Computed values

Q: What does r2SCAN meta-GGA give for Fe₇Al in I4/mmm (+3.6% biaxial strain in (001), no Poisson relaxation)?
A: The density of states within about 0.2 eV of the Fermi level is 0.639 states/eV per atom, the spin polarisation near the Fermi level is -48.79 %, the largest spin moment on one atom is 2.801 μB, the orbital moment of the most magnetic element is 0.045 μB, the energy relative to the unstrained cell is 32.76 meV/atom and the mean in-plane stress, positive in tension is 10.81 GPa.

Q: What does DFT-LDA give for LaIrFeB₂ in I4̄m2?
A: The density of states within about 0.2 eV of the Fermi level is 0.451 states/eV per atom.

Q: What does DFT (PBEsol) give for LaCuF6 in R-3?
A: The computed band gap is 0.90 eV.

Task: estimate the mBEEF result for Y₂MnS₄ in Fd3̄m.
Answer: net magnetic moment 0.71 μB per atom

Task: estimate the r2SCAN meta-GGA result for Zr₃NiLiCuAl₃ in P6̄2c (under an applied pressure of 12 GPa).
Answer: density of states within about 0.4 eV of the Fermi level 0.556 states/eV per atom

Q: What does HSE06 hybrid DFT give for Li₂FeGeSe₄ in Pmn2₁?
A: The largest spin moment on one atom is 3.484 μB.

Task: estimate the r2SCAN meta-GGA result for IrSn₂ in I4/mcm (same cell size and shape as CoSn₂).
Answer: density of states within about 0.2 eV of the Fermi level 0.268 states/eV per atom

As measured, Ta2PdS6 (C2/m) has a volume of 19.25 Å³/atom (diffraction).
Q: What does HSE06+D3(BJ) give for Ta2PdS6 in C2/m?
A: The volume is 18.2 Å³ per atom.

Task: estimate the HSE06 hybrid DFT result for Na₂SO₃ in P2₁/c.
Answer: computed band gap 6.59 eV

Q: What does AM05 give for HfGeO₄ in I4̄m2?
A: The hole mass (harmonic mean over directions) is 3.693 m_e, the shear modulus (Hill average) is 61.65 GPa, the Young's modulus (Hill average) is 166.9 GPa, the elastic constant C11 is 336.1 GPa and the elastic constant C12 is 102.6 GPa.

Q: What does HSE06 hybrid DFT give for MgZnSe₂ in R3m (ε_biax = +0.8% in the (101̄0) plane)?
A: The computed band gap is 2.60 eV.

Q: What does rev-vdW-DF2 give for ZrSnTe4 in Cmc21 (at 1.5 GPa)?
A: The volume is 30.0 Å³ per atom.

Task: estimate the LDA+SOC result for V₂Pd₃Pt₃ in Fmmm.
Answer: net magnetic moment 0.29 μB per atom

Task: estimate the SevenNet-l3i5 (machine-learned potential) result for LaPtGe₂ in Cmcm (ε_[010] = +2.4%, uniaxial).
Answer: volume 21.7 Å³ per atom

Q: What does vdW-DF2 give for SrPb₂SnTe₃S in Pm (ε_[100] = -2%, uniaxial)?
A: The computed smallest direct gap is 1.038 eV.

Q: What does SevenNet-0 (machine-learned potential) give for pyrite-type SiP₂ in Pa3̄?
A: The longitudinal speed of sound in a polycrystal is 6.507 km/s, the transverse speed of sound in a polycrystal is 3.266 km/s and the elastic Debye temperature is 435.0 K.